With HSE06 hybrid DFT, we obtain for 2H-CuScO$_{2}$ (space group P6$_{3}$/mmc) (uniaxial strain ε = -0.75% along [0001]) a volume of 12.8 Å³ per atom. In experiments on unstrained CuScO2 (P63/mmc), the volume is 12.77 Å³/atom (100 K, diffraction).
Calculations on SnZn$_{3}$Cu$_{12}$ (space group P4/mmm) (16 GPa) with r2SCAN meta-GGA yield a density of states within about 0.4 eV of the Fermi level of 0.252 states/eV per atom.
With AM05, we obtain for Pd$_{3}$V (space group Pm$\bar{3}$m) ((001)-plane biaxial strain: +0.5%) a density of states within about 0.2 eV of the Fermi level of 1.163 states/eV per atom, a spin polarisation near the Fermi level of 89.09 %, a largest spin moment on one atom of 1.287 μB, an energy relative to the unstrained cell of 0.595 meV/atom and a mean in-plane stress, positive in tension of 1.394 GPa.
Calculations on TaTcIrGa (space group P42/mmc) with optB88-vdW yield a density of states within about 0.2 eV of the Fermi level of 0.146 states/eV per atom.
Calculations on Co4AgNi (space group P-6m2) with HSEsol yield a net moment of 1.50 μB per atom.
Calculations on VPd2Au (space group R-3m) with SevenNet-0 (machine-learned potential) yield a lowest optical phonon at the zone centre (negative if imaginary) of 46.08 cm⁻¹.
Calculations on V$_{5}$Ba$_{5}$O$_{14}$ (space group P$\bar{3}$m1) with GGA-PBEsol yield a density of states within about 0.4 eV of the Fermi level of 0.389 states/eV per atom, a spin polarisation near the Fermi level of 50.64 % and a largest spin moment on one atom of 1.591 μB.
With GGA-PBEsol, we obtain for Cr3NbHf2N6 (space group P3m1) a density of states within about 0.4 eV of the Fermi level of 0.403 states/eV per atom, a spin polarisation near the Fermi level of 14.47 % and a largest spin moment on one atom of 2.417 μB.